In the lab, PbS (Fm-3m) shows an electron affinity of 4.6 eV (300 K). PBE gives a (110)-oriented surface of galena (lead sulphide) [Fm-3m] (8.5 Å film) an electron affinity (EA) of 3.25 eV. PBE+D3 gives a (10-10)-oriented surface of 2H-aluminum monophosphide (10.0 Å film) an electron affinity (EA) of 3.87 eV. PBE+D3(BJ) predicts that a (11-20)-oriented surface of rhombohedral sodium bismuth disulfide [R-3m] (16.1 Å film) has an electron affinity (EA) of 3.24 eV. Experiment gives HfO2 (phase not stated) an electron affinity of 2.7 eV. rSCAN gives a (100)-oriented surface of tetragonal hafnium dioxide [P42/nmc] (8.9 Å film) an electron affinity (EA) of 1.66 eV. HSE06@PBE gives the (100) surface of GeSiO4 [P-421m] (8.7 Å film) an electron affinity (EA) of 5.16 eV. HSE06@PBE predicts that a freestanding sheet of monoclinic MoWS2Se2 [Pm] (1 layer) has an electron affinity (EA) of 3.61 eV. PBEsol gives a (11-20)-oriented surface of rhombohedral PbCaTe2 [R-3m] (9.0 Å film) an electron affinity (EA) of 3.31 eV. r2SCAN+D3(BJ)-ATM predicts that a freestanding sheet of orthorhombic MoWSe4 [Pmmn] (2 layers) has an electron affinity (EA) of 3.88 eV. PBE predicts that a (110)-oriented surface of cubic ZnCaCs2Br6 [Fm-3m] (15.7 Å film) has an electron affinity (EA) of 3.73 eV. HSE06@PBE gives the (10-11) surface of lonsdaleite (C) [P63/mmc] (4.8 Å film, hydrogen-capped) an electron affinity (EA) of 0.67 eV. PBEsol+D3(BJ) predicts that the (11-20) surface of MgZn3S2Se2 [P3m1] (8.0 Å film) has an electron affinity (EA) of 3.54 eV. Measurements on GeSe (Pnma) find an electron affinity of 4.27 eV (ionisation energy less the band gap). LDA gives a sheet of alpha-GeSe [Pnma] (4 layers) an electron affinity (EA) of 3.89 eV. PBEsol gives the (001) surface of Ag2Se [P212121] (3.8 Å film) an electron affinity (EA) of 3.97 eV. vdW-DF gives a freestanding sheet of 6H-cadmium diiodide [P-3m1] (1 layer) an electron affinity (EA) of 4.17 eV. PBE predicts that a (010)-oriented surface of monoclinic La2KRbTe4 [C2/m] (4.7 Å film) has an electron affinity (EA) of 2.58 eV. HSEsol predicts that a (11-20)-oriented surface of 2H-silver cobaltite [P63/mmc] (5.8 Å film) (remark: doubtful: the step to a band edge, which was taken from another method's bands, may not hold here) has an electron affinity (EA) of 3.89 eV. Experimentally, SnTe (Fm-3m) has an electron affinity of 4.2 eV (8e+20 carriers per cm³, from Al-Al2O3-SnTe junction, tunnelling). LDA predicts that a (001)-oriented surface of rock-salt tin monotelluride [Fm-3m] (9.4 Å film) has an electron affinity (EA) of 4.22 eV. PBE+rVV10L gives a (11-20)-oriented surface of trigonal HgCdTe2 [P3m1] (11.7 Å film) an electron affinity (EA) of 4.35 eV. LDA predicts that a freestanding sheet of tetragonal SnPbO2 [P4mm] (2 layers) (remark: doubtful) has an electron affinity (EA) of 2.14 eV. PBE predicts that a (10-10)-oriented surface of cinnabar-type mercury(II) selenide (9.8 Å film) has an electron affinity (EA) of 4.54 eV. PBE predicts that a (010)-oriented surface of monoclinic NbTaO5 [P21/m] (7.7 Å film) has an electron affinity (EA) of 3.96 eV. In the lab, NaBr (Fm-3m) shows an electron affinity of 0.4 eV (experimental parameter quoted from the review by Poole et al.). LDA gives a (110)-oriented surface of NaCl-type sodium bromide (10.5 Å film) an electron affinity (EA) of 2.50 eV. PBE predicts that the (10-10) surface of Sc2AlN3 [P-3m1] (8.1 Å film) has an electron affinity (EA) of 3.12 eV. In experiments on WS2 (R3m), the electron affinity is 3.62 eV (film, 1 layer, inverse photoemission with UPS). MS2 predicts that a freestanding sheet of hexagonal tungsten(IV) sulfide [P63/mmc] (3 layers) has an electron affinity (EA) of 4.03 eV. When MgO (Fm-3m) is measured, the electron affinity is 1 eV. HSE06+D3(BJ) predicts that a (110)-oriented surface of cubic magnesium monoxide [F-43m] (16.3 Å film) has an electron affinity (EA) of 2.17 eV. HSE06 gives a (0001)-oriented surface of beta-trigermanium tetranitride (7.8 Å film) an electron affinity (EA) of 4.95 eV. r2SCAN+D3(BJ)-ATM gives a freestanding sheet of monoclinic ReMoNbS6 [Cm] (3 layers) (remark: doubtful) an electron affinity (EA) of 4.67 eV. PBE predicts that a (110)-oriented surface of B3 beryllium telluride (17.8 Å film) has an electron affinity (EA) of 3.62 eV. HSEsol gives a (001)-oriented surface of c-elemental silicon (13.7 Å film, hydrogen-capped) an electron affinity (EA) of 3.73 eV. LDA gives a freestanding sheet of monoclinic SnSSe [Cm] (1 layer) an electron affinity (EA) of 5.54 eV. PBEsol gives a freestanding sheet of trigonal H2P2ZrO6 [P-3m1] (2 layers) an electron affinity (EA) of 2.43 eV. HSE06 predicts that a sheet of BiSbSeTe2 (remark: doubtful) has an electron affinity (EA) of 4.81 eV.